formula	functional	size of the largest magnetic moment inside any cobalt atomic sphere [μB]	observed
spinel CoRh2O4	HSE	2.52	ordered moment = 3.11 μB (cubic spinel, for Co, 4 K, neutron powder diffraction)